DFT results

## Ru2CoNi (space group Pmmm), (110) surface, 6.3 Å film
r2SCAN+rVV10 results
remark: doubtful
net magnetic moment: 0.40 μB/atom

## CoCdAs (space group P4/nmm), (100) surface, 8.0 Å film
DFT (PBEsol) results
net magnetic moment: 0.00 μB/atom

## Fe2GeSi (space group P21), (001) surface, 4.6 Å film
DFT (PBE) results
net magnetic moment: 0.96 μB/atom

## GdInN2 (space group R-3m), (11-20) surface, 7.0 Å film
HSE06+D3(BJ) results
net magnetic moment: 1.75 μB/atom

## orthorhombic MgCuO2 (space group Pmn2_1)
DFT (PBE) results
net magnetic moment: 0.19 μB/atom

## tetragonal Fe3MnPtNi (space group P4mm), (110) slab, 7.2 Å film
DFT-LDA results
remark: doubtful
net magnetic moment: 1.46 μB/atom

## MnTe (space group P63/mmc), (11-20) surface, 4.1 Å film
HSEsol results
remark: not the ground state
net magnetic moment: 2.50 μB/atom

## full-Heusler MnCo2Si, (110) slab, 7.8 Å film
revPBE results
net magnetic moment: 1.09 μB/atom

## orthorhombic Hf2ZrVN4 (space group Cmmm)
DFT (PBE) results
net magnetic moment: 0.14 μB/atom

## trigonal VSeTe (space group P-3m1), 2D form, 1 layer
PBE+D3(BJ) results
net magnetic moment: 0.33 μB/atom

## rhombohedral CrCl3 (space group R-3)
rVV10 results
net magnetic moment: 0.75 μB/atom
observed: saturation moment per atom 0.72 μB (in a saturating field, magnetometry)

## CuFeCl4 (space group C2/m), sheet, 2 layers
DFT-LDA results
net magnetic moment: 0.83 μB/atom